First-principles data

compound, symmetry, method, remark, result, experiment
hexagonal caesium thorate (Cs₂ThO₃), P6₃/mcm, r2SCAN, -, net magnetic moment μ 0.0 Bohr magnetons per atom, -
orthorhombic MgPdAl₂, Cmcm, r2SCAN, -, bulk modulus B_0 96 GPa, -
trigonal Rb₃NaBe₂F₈, P3̄m1, HSE06, -, computed band-gap energy 9.1 eV, -
LiNdSe2, P-3m1, r2SCAN+rVV10, 4f moments left out, net magnetic moment μ 0.0 Bohr magnetons per atom, -
cubic Ca₄Mg₄Fe₃H₂₂, P4̄3m, r2SCAN, -, mean atomic volume 9 Å3/atom, -
trigonal RaAlSiH, P3m1, r2SCANh, -, formation energy per atom -0.5 eV atom⁻¹, -
triclinic Mg(OH)₂·H₂O, P1, r2SCAN+D3, -, density 2.13 g/cm³, -
monoclinic Li₄Mg₂Ru₂O₉, C2/m, r2SCAN, -, net magnetic moment μ 0.0 Bohr magnetons per atom, -
rhombohedral YGa(BO₃)₂, R3̄, r2SCAN, -, formation energy per atom -2.8 eV atom⁻¹, -
CuBS2, I-42d, r2SCANh, -, mean atomic volume 14 Å3/atom, -
Ni5CuTe2, I4/mmm, PBE, -, mean atomic volume 17 Å3/atom, -
CrB-type HfAl, -, r2SCAN, -, mean atomic volume 19 Å3/atom, -
rhombohedral ferric fluoride, -, r2SCAN+U+rVV10, -, max. atomic moment 4.08 μ_B; magnetization 0.00 T; magnetic energy difference ΔE = E_other − E_FM (lowest-energy other order) -127 meV per magnetic atom, "ordered moment 4.45 μB (rhombohedral, for Fe, neutron diffraction), saturation magnetisation 0.004 T (300 K)"
rhombohedral Ca₂AuO₂Br, R3̄m, HSE06, -, computed minimum direct band gap 4.07 eV; density 5.38 g/cm³; E_compound − E_competing phases -17 meV per atom, -
ScFe4P2, P42/mnm, r2SCAN, -, max. atomic moment 2.61 μ_B; magnetization 1.27 T; magnitude of the spin polarization at the Fermi level 44 %; magnetic energy difference ΔE = E_other − E_FM (lowest-energy other order) 37 meV per magnetic atom, -
orthorhombic LiCeRu, Pnma, r2SCAN, -, mean atomic volume 20 Å3/atom, -
rhombohedral Au₂TcI₆, R3̄, r2SCAN+rVV10, -, mean atomic volume 33 Å3/atom, -
orthorhombic CaAl₂Se₄, Cccm, HSE06, -, computed minimum direct band gap 4.07 eV, -
cubic lithium orthoplumbate (Li₄PbO₄), P4̄3m, r2SCANh, -, mean atomic volume 11 Å3/atom, Li4PbO4 (Cmcm): volume 10.99 Å³/atom (diffraction)
tetragonal NaBiWSO₈, I4̄, "a learned potential, on a structure that the potential relaxed and DFT didn't", -, "volume after relaxation with a machine-learning interatomic potential instead of DFT 12.14 Å3/atom; formation energy from a machine-learning potential on its own relaxed structure without DFT relaxation -1.842 eV atom⁻¹; ML-potential decomposition energy (negative if stable, structure relaxed by the potential and not by DFT) 56 meV per atom", -
cubic Mg₄Mo₃O₁₃, P4̄3m, PBE, -, density 1.61 g/cm³; E_compound − E_competing phases 96 meV per atom; cohesive energy E_c 5.54 eV atom⁻¹, -
orthorhombic Cs₅Rb₃Eu₄Cl₁₆, Pmc2₁, r2SCAN+rVV10, the magnetic order is undecided, max. atomic moment 6.84 μ_B; magnetization 0.32 T, -
orthorhombic Cr₃O₈, Pnnm, r2SCAN+U, -, net magnetic moment μ 0.2 Bohr magnetons per atom, -
trigonal KNaSO₄, P3m1, HSE06, -, net magnetic moment μ 0.0 Bohr magnetons per atom, -